{"compound": "TaRhNiCu", "space_group": "I4̄m2, no. 119", "method": "DFT (PBEsol)", "bulk modulus [GPa]": 242}
{"compound": "AlAs", "space_group": "P4₂/mnm, no. 136", "method": "DFT (PBEsol)", "volume [Å³ per atom]": 24.0, "expt.": "AlAs (F-43m): volume 22.67 Å³/atom (diffraction)"}
{"compound": "HfZrCu", "space_group": "P4/nmm", "method": "MACE-MPA-0 (machine-learned potential)", "bulk modulus [GPa]": 108}
{"compound": "MgGa₅", "space_group": "P6̄2m, no. 189", "method": "OFR2", "formation energy [eV per atom]": 0.05}
{"compound": "Cs₃YNb₂O₈", "space_group": "P3̄m1, no. 164", "method": "r2SCAN meta-GGA", "formation energy [eV per atom]": -2.85}
{"compound": "spinel Ni₂GeO₄", "method": "PBEsol0", "magnetic moment [μB per atom]": 0.57}
{"compound": "Nb2WMo", "space_group": "Fm-3m", "method": "SCAN", "calculated band gap [eV]": 0.00}
{"compound": "W₃Sn", "space_group": "Pm3̄n, no. 223", "method": "SCAN+rVV10", "volume [Å³ per atom]": 16.4}
{"compound": "GeSn₃O₈", "space_group": "Pmmm, no. 47", "method": "r²SCANh", "calculated smallest direct gap [eV]": 2.450}
{"compound": "K₃MgCuBiO₆", "space_group": "C2, no. 5", "method": "MS1", "remark": "doubtful", "electron effective mass [electron masses]": 0.69}
{"compound": "InGaAl4P6", "space_group": "P3m1", "system": "-2% biaxial strain in the (0001) plane", "method": "r2SCAN meta-GGA", "strain normal to the (0001) plane [%]": 1.040}
{"compound": "Pt₄Ag₃", "space_group": "I4/mmm, no. 139", "method": "DFT (PBEsol)", "elastic constant C33 [GPa]": 241.8, "elastic constant C44 [GPa]": 68.23, "Poisson's ratio (Hill average)": 0.365, "longitudinal speed of sound in a polycrystal [km/s]": 4.064, "transverse speed of sound in a polycrystal [km/s]": 1.871, "elastic Debye temperature [K]": 251.2}
{"compound": "Pd₇Co", "space_group": "Fm3̄m, no. 225", "method": "optB86b-vdW+SOC", "magnetic moment [μB per atom]": 0.55}
{"compound": "ScAlN₂", "space_group": "Cm, no. 8", "system": "at the lattice parameters of GaAlN₂", "method": "HSE06 hybrid DFT", "calculated smallest direct gap [eV]": 4.846}
{"compound": "hcp Ag", "space_group": "P6₃/mmc, no. 194", "method": "HSEsol", "volume [Å³ per atom]": 16.9, "expt.": "volume 17.81 Å³/atom (diffraction)"}
{"compound": "PtNi₅", "space_group": "P6̄m2, no. 187", "system": "-0.75% biaxial strain parallel to (0001)", "method": "PET-OMat-S (machine-learned potential)", "volume [Å³ per atom]": 11.8}
{"compound": "Cu₂HgSnSe₂Te₂", "space_group": "Fmm2, no. 42", "system": "-0.5% uniaxial deformation along [010]", "method": "DFT (PBEsol)", "remark": "without LO-TO splitting", "highest zone-center phonon [cm⁻¹]": 205}
{"compound": "In₂Y₆Ga₃Si", "space_group": "I4mm, no. 107", "method": "DFT (PBEsol)", "bulk modulus [GPa]": 67}
{"compound": "PbSi₂CGe₂", "space_group": "P3m1, no. 156", "system": "+2% biaxial strain parallel to (112̄0)", "method": "PBEsol+D3(BJ)", "volume [Å³ per atom]": 20.6}
{"compound": "TlCoCl₃", "space_group": "P6₃/mmc, no. 194", "system": "-2.4% biaxial strain parallel to (101̄0)", "method": "DFT (PBEsol)", "magnetic moment [μB per atom]": 0.59}
{"compound": "CaPtLi₂", "space_group": "P4/mmm, no. 123", "method": "DFT (PBEsol)", "elastic constant C33 [GPa]": 52.61, "elastic constant C44 [GPa]": 16.13, "Drude plasma energy (mean over directions) [eV]": 4.385, "Drude plasma energy (in the basal plane) [eV]": 3.884, "Drude plasma energy (along c) [eV]": 5.245, "resistivity times mean free path, ρλ (mean over directions) [10⁻¹⁶ Ω m²]": 17.85}
{"compound": "Nb₂CN", "space_group": "Pmma, no. 51", "method": "HSE06 hybrid DFT", "remark": "doubtful: it includes the strain energy of another functional's geometry", "formation energy [eV per atom]": -0.93}
{"compound": "L12 Cu₃Ag", "space_group": "Pm3̄m, no. 221", "method": "DFT-LDA", "remark": "without LO-TO splitting", "highest zone-center phonon [cm⁻¹]": 262}
{"compound": "LiZrRhGe", "space_group": "F-43m", "method": "HSE06 hybrid DFT", "calculated smallest direct gap [eV]": 2.620}